Simulation summary

With SevenNet-l3i5 (machine-learned potential), we obtain for the zirconium platinum nickel silicide Zr$_2$PtNiSi$_4$ [Pm, monoclinic] a volume per atom of 16.7 Å^3/atom.
Calculations on iron monoaluminide [Pm-3m, cubic] (ε_[001] = -2%, uniaxial) with EAM (force field) yield a strain energy E$_s$ of 1.103 meV atom⁻¹ and an applied uniaxial stress (σ > 0 for tension) of -1.419 GPa.
Calculations on SnGe$_3$Si$_2$N$_8$ [Pm, monoclinic] with PBEsol yield a volume per atom of 12.4 Å^3/atom.
Calculations on Cd$_2$Zn$_2$Se$_2$TeS [P3m1, trigonal] (in the Hg$_2$Zn$_2$Se$_2$TeS lattice) with PBEsol yield a nearest-neighbor distance averaged over all atoms of 2.497 Å and an average nearest-neighbor distance at the 4-coordinate Cd site of 2.636 Å.
With PBE, we obtain for cubic boron phosphide a volume per atom of 11.7 Å^3/atom. Experiment gives it a volume of 11.68 Å³/atom (diffraction).
Calculations on willemite-II Si3N4 [I-43d] with WC yield a lowest optical phonon frequency at Γ (imaginary shown as negative) of 269.6 cm^-1.
Calculations on TaNbCN [P3m1, trigonal] with PBEsol yield a DOS within ~0.2 eV of E$_F$ of 0.397 states/eV per atom and an average band velocity magnitude at E$_F$ of 4.621 10⁵ m/s.
With revPBE, we obtain for RbAlPBr [Cc, monoclinic] an electron effective mass of 0.32 m₀.